Computed values

Measurements on unstrained PbTe (cubic, Fm-3m) find a shear modulus of 22 GPa (polycrystal, 293 K, isotropic average from single-crystal data). Measurements on unstrained PbTe (rock salt, Fm-3m) find a Young's modulus of 54.1 GPa (ultrasonic sound velocity). cubic PbTe in Fm-3m, cubic (lattice parameters set to BaTe values) was studied in GGA-PBEsol, where its isotropic shear modulus μ (Hill approximation) equals 15.42 GPa, its Young's modulus (Voigt–Reuss–Hill average) equals 33.25 GPa, its c11 equals 37.11 GPa, its c12 equals 1.15 GPa and its c44 equals 13.91 GPa.
hexagonal AuGaSc in P63mc, hexagonal was studied in PET-OMat-S (machine-learned potential), where its isotropic shear modulus μ (Hill approximation) equals 39.95 GPa, its Young's modulus (Voigt–Reuss–Hill average) equals 105.1 GPa, its c11 equals 187.4 GPa, its c12 equals 94.97 GPa, its c13 equals 63.07 GPa and its c33 equals 98.70 GPa.
Within GGA-PBEsol, trigonal C2PdRb2 in P-3m1, trigonal is found to have an isotropic shear modulus μ (Hill approximation) of 14.90 GPa, a Young's modulus (Voigt–Reuss–Hill average) of 39.15 GPa, a c11 of 36.14 GPa, a c12 of 17.45 GPa and a c13 of 10.22 GPa.
Experiment gives ClRb (B1, Fm-3m) at ambient pressure a C44 of 4.75 GPa (single crystal, 298 K, adiabatic). Experiment gives ClRb (Fm-3m) at ambient pressure a shear modulus of 7.63 GPa. Experiment gives ClRb (cubic, Fm-3m) at ambient pressure a Young's modulus of 21 GPa (polycrystal, 293 K). Experiment gives ClRb (rock salt, Fm-3m) at ambient pressure a C11 of 36.3 GPa (single crystal) and a C12 of 6.1 GPa (single crystal). Within GGA-PBEsol, B1 ClRb (at a pressure of 0.5 GPa) is found to have an isotropic shear modulus μ (Hill approximation) of 8.77 GPa, a Young's modulus (Voigt–Reuss–Hill average) of 22.82 GPa, a c11 of 45.26 GPa, a c12 of 6.01 GPa and a c44 of 4.76 GPa.
Within PET-OMat-S (machine-learned potential), HfVMoC2 in R3m is found to have an isotropic shear modulus μ (Hill approximation) of 116.1 GPa, a Young's modulus (Voigt–Reuss–Hill average) of 296.2 GPa, a c11 of 403.3 GPa, a c12 of 109.0 GPa, a c13 of 138.9 GPa and a c33 of 398.4 GPa.
Cd2SSe in P3m1 was studied in GGA-PBEsol, where its isotropic shear modulus μ (Hill approximation) equals 15.92 GPa, its Young's modulus (Voigt–Reuss–Hill average) equals 43.65 GPa, its c11 equals 79.01 GPa, its c12 equals 48.16 GPa and its c13 equals 41.31 GPa.
trigonal CHfNTi in P3m1, trigonal was studied in MACE-MPA-0 (machine-learned potential), where its isotropic shear modulus μ (Hill approximation) equals 132.0 GPa, its Young's modulus (Voigt–Reuss–Hill average) equals 332.7 GPa, its c11 equals 452.8 GPa, its c12 equals 142.0 GPa, its c13 equals 100.0 GPa and its c33 equals 490.9 GPa.
Measurements on AgBr (Fm-3m) at ambient pressure find a shear modulus of 8.8 GPa, a Young's modulus of 25.3 GPa and a Poisson's ratio of 0.401 (treated as isotropic solid). Measurements on AgBr (NaCl type, Fm-3m) at ambient pressure find a C12 of 32.7 GPa (single crystal, 300 K, adiabatic). Measurements on AgBr (bromyrite, Fm-3m) at ambient pressure find a C44 of 7.2 GPa (single crystal, 299 K). Measurements on AgBr (rock-salt, Fm-3m) at ambient pressure find a C11 of 56.3 GPa (single crystal, 300 K). Within PET-OMAD-S (machine-learned potential), bromargyrite (AgBr) (at a pressure of 8 GPa) is found to have an isotropic shear modulus μ (Hill approximation) of 10.45 GPa, a Young's modulus (Voigt–Reuss–Hill average) of 30.16 GPa, a c11 of 145.8 GPa, a c12 of 58.34 GPa, a c44 of 1.53 GPa and a polycrystalline Poisson's ratio ν (Hill average) of 0.443.
Within PET-OMAD-S (machine-learned potential), Ga2PN in P3m1 is found to have an isotropic shear modulus μ (Hill approximation) of 55.77 GPa, a Young's modulus (Voigt–Reuss–Hill average) of 142.8 GPa, a c11 of 176.3 GPa, a c12 of 68.07 GPa, a c13 of 62.60 GPa and a c33 of 245.0 GPa.
defect chalcopyrite Al2HgSe4 was studied in PET-MAD-S 1.6 (machine-learned potential), where its isotropic shear modulus μ (Hill approximation) equals 21.69 GPa, its Young's modulus (Voigt–Reuss–Hill average) equals 54.58 GPa, its c11 equals 55.75 GPa, its c12 equals 24.02 GPa, its c13 equals 31.12 GPa and its c33 equals 55.74 GPa.
tetragonal N3Rb in P4/mmm, tetragonal was studied in PET-MAD-S 1.6 (machine-learned potential), where its isotropic shear modulus μ (Hill approximation) equals 7.15 GPa, its Young's modulus (Voigt–Reuss–Hill average) equals 19.16 GPa, its c11 equals 28.97 GPa, its c12 equals 8.18 GPa, its c13 equals 12.83 GPa and its c33 equals 70.07 GPa.
K3AgCl4 in Pm-3m was studied in PET-OMAD-S (machine-learned potential), where its isotropic shear modulus μ (Hill approximation) equals 11.11 GPa, its Young's modulus (Voigt–Reuss–Hill average) equals 29.29 GPa, its highest Γ-point phonon frequency of the simulation cell equals 191.1 cm⁻¹, its polycrystalline Poisson's ratio ν (Hill average) equals 0.318, its longitudinal sound velocity vl (polycrystalline) equals 3.857 km s⁻¹ and its polycrystalline shear wave velocity equals 1.992 km s⁻¹.
Within GGA-PBEsol, CuAu-ordered Ga2PAs in P-4m2 is found to have an isotropic shear modulus μ (Hill approximation) of 47.84 GPa, a Young's modulus (Voigt–Reuss–Hill average) of 119.2 GPa, a c11 of 150.7 GPa, a c12 of 28.01 GPa and a c13 of 55.53 GPa.
Experimentally, CdS (P63mc) has a shear modulus of 15 GPa and a Young's modulus of 45 GPa. zinc-blende CdS in F-43m was studied in GGA-PBEsol, where its isotropic shear modulus μ (Hill approximation) equals 17.53 GPa, its Young's modulus (Voigt–Reuss–Hill average) equals 48.05 GPa, its c11 equals 74.87 GPa, its c12 equals 55.34 GPa and its c44 equals 25.92 GPa.
tetragonal AlCoCu2 in P4/mmm, tetragonal was studied in PET-OMAD-S (machine-learned potential), where its isotropic shear modulus μ (Hill approximation) equals 78.73 GPa, its Young's modulus (Voigt–Reuss–Hill average) equals 204.0 GPa and its polycrystalline Poisson's ratio ν (Hill average) equals 0.296.
Within GGA-PBEsol, tetragonal Al2GaN3 in I4/mmm, tetragonal (biaxially strained by -2.25% in the (100) plane) is found to have an isotropic shear modulus μ (Hill approximation) of 220.1 GPa, a Young's modulus (Voigt–Reuss–Hill average) of 528.6 GPa, an energy difference ΔE with respect to the unstrained lattice of 18.66 meV per atom, an average in-plane stress (tensile positive) of -15.37 GPa and a polycrystalline Poisson's ratio ν (Hill average) of 0.201.